Calculated properties

With HSE06, we obtain for LuSbO4 (space group P21/c) a theoretical minimum direct band gap of 4.433 eV. Calculations on TaRhNi4 (space group F-43m) with r²SCAN yield a unit-cell parameter a of 6.587 Å, a crystal density of 12.05 g cm⁻³, a mean NN distance of 2.455 Å, a shortest center-to-vertex distance in the Ta coordination polyhedron of 2.732 Å and a longest center-to-vertex distance in the Ta coordination polyhedron of 2.852 Å. With EAM (force field), we obtain for TaCo (space group Pm-3m) (remark: not the ground state) a V/N of 14 Å^3/atom. Calculations on In3S4 (space group Fd-3m) (+1% strain applied along the [001] axis) with GGA-PBEsol yield a density of states N(E) averaged over approximately E_F ± 0.4 eV of 0.327 states/eV per atom, a strain energy of 0.164 meV atom⁻¹ and a uniaxial normal stress (compression negative) of 0.262 GPa. With PET-OMat-S (machine-learned potential), we obtain for Ti4TaCrSi4 (space group P3m1) (remark: without LO-TO splitting) a maximum zone-center phonon frequency (no LO-TO splitting) of 427 cm⁻¹. With GGA-PBEsol, we obtain for Sr3Ga3Ge2TaO14 (space group P321) a conduction-band effective mass of 0.42 m_e. Calculations on Sb3S4 (space group P63/m) with SG4 yield a density of states N(E) averaged over approximately E_F ± 0.4 eV of 0.382 states/eV per atom. With r²SCAN, we obtain for W2FeB2 (space group P4/mbm) a density of states N(E) averaged over approximately E_F ± 0.2 eV of 0.429 states/eV per atom, an electron spin polarization in an energy window around E_F of 4.25 % and a max. atomic spin moment m_s of 2.319 μB. With GGA-PBEsol, we obtain for KUCuS3 (space group Cmcm) (+1% strain applied along the [001] axis) a unit-cell parameter a of 3.877 Å, a unit-cell parameter b of 13.83 Å, a unit cell dimension c of 10.21 Å, a crystal density of 5.301 g cm⁻³, a mean NN distance of 2.506 Å and a shortest center-to-vertex distance in the Cu coordination polyhedron of 2.282 Å. In the lab, KUCuS3 (Cmcm) shows a = 3.971, b = 13.894, c = 10.29 Å (293 K, diffraction, on the paper's own axes). With HISS+SOC, we obtain for AlAsS4 (space group I-4) a theoretical minimum direct band gap of 3.724 eV, a Voigt–Reuss–Hill shear modulus of 15.35 GPa, an E_VRH of 37.61 GPa, an elastic constant C11 of 42.40 GPa, an elastic constant C12 of 0.49 GPa and an elastic constant C13 of 22.53 GPa. With MS-B86bl, we obtain for MgAu5Ag2 (space group I4/mmm) (+1.5% biaxial strain in the (100) plane, other dimensions held) a density of states N(E) averaged over approximately E_F ± 0.2 eV of 0.291 states/eV per atom. Calculations on ZnHg2SSe2 (space group P3m1) (under 6 GPa) with MS-B86bl yield a density of states N(E) averaged over approximately E_F ± 0.2 eV of 0.398 states/eV per atom. Calculations on Zr2AuAl (space group I4/mmm) with LDA yield a ΔE_f of -0.6 eV/atom. With GGA-PBEsol, we obtain for CrMn2Al5 (space group I4/mmm) a V/N of 14 Å^3/atom. With PBEsol+DMFT, we obtain for PtV2S6 (space group C2/m) (+2% strain applied along the [010] axis) a highest long-lived on-site d-electron moment in the paramagnetic (PM) phase of 0.091 μB, a largest instantaneous d-shell moment m_inst of 1.751 μB and a ratio of the quasiparticle effective mass to the band mass of 1.073. Calculations on GaIn3P3As (space group Pm) with r²SCAN yield a V/N of 25 Å^3/atom. With GGA-PBEsol, we obtain for NpAl3 (space group Pm-3m) a magnetic moment of 0.0 μB/atom. With WC, we obtain for CaGa4O7 (space group C2/c) a theoretical band gap of 2.7 eV. With PET-MAD-S 1.6+D3(BJ) (machine-learned potential), we obtain for orthorhombic silver aluminum oxide (biaxial ε_∥ = +1%, (001) plane) a V/N of 13 Å^3/atom. As measured, unstrained AgAlO2 (Pna21) has a volume of 12.73 Å³/atom (diffraction). With GGA-PBEsol, we obtain for Ga3Al2N4P (space group R3m) (+2.4% uniaxial strain along [0001]) a density of states N(E) averaged over approximately E_F ± 0.2 eV of 0.122 states/eV per atom, a strain energy of 6.557 meV atom⁻¹ and a uniaxial normal stress (compression negative) of 6.244 GPa. Calculations on AgNa4Cl5 (space group Immm) with PET-OMAD-S+D3(BJ) (machine-learned potential) yield a Voigt–Reuss–Hill shear modulus of 16.30 GPa, an E_VRH of 42.43 GPa, a ν_H of 0.301, a longitudinal wave velocity of the polycrystalline aggregate of 4.330 km s⁻¹, a speed of sound (shear waves, polycrystal) of 2.309 km s⁻¹ and a Θ_D (elastic) of 280.7 K. Calculations on Zn2Pb2SSe2Te (space group Amm2) with MS2 (remark: doubtful) yield a conduction-band effective mass of 0.33 m_e. With r²SCAN, we obtain for Sc6Sb4SeS (space group C2) a ΔE_f of -1.4 eV/atom. Calculations on elemental antimony (space group Pm-3m) with GGA-PBEsol yield a compression modulus of 63 GPa. Measurements on Sb (R-3m) find a bulk modulus of 39.7 GPa. With SevenNet-l3i5+D3(BJ) (machine-learned potential), we obtain for HfP2O6F2 (space group P-3m1) a V/N of 14 Å^3/atom. Calculations on C12H12F12 (space group P-1) with optPBE-vdW (remark: doubtful) yield a hole effective mass (harmonic mean over directions) of 5.532 m_e. Calculations on chalcopyrite magnesium germanium diphosphide (biaxial ε_∥ = +2%, (001) plane) with PBEsol+D3 yield a V/N of 22 Å^3/atom. With rMS-RPBEl, we obtain for RbAgSiH6 (space group P312) a V/N of 15 Å^3/atom. Calculations on Ta2ZrS2Se4 (space group P3m1) with rev-vdW-DF2 yield a ΔE_f of -1.0 eV/atom. With AK13, we obtain for calcium metavanadate (space group C2/m) a theoretical minimum direct band gap of 3.126 eV. Calculations on MnSnF6 (space group P-1) with GGA-PBEsol yield a Voigt–Reuss–Hill shear modulus of 18.69 GPa, an E_VRH of 37.66 GPa, a max. atomic spin moment m_s of 4.287 μB, a ν_H of 0.007, a longitudinal wave velocity of the polycrystalline aggregate of 3.120 km s⁻¹ and a speed of sound (shear waves, polycrystal) of 2.198 km s⁻¹. With PET-OMat-S (machine-learned potential), we obtain for V2CoGa (space group Immm) a V/N of 13 Å^3/atom.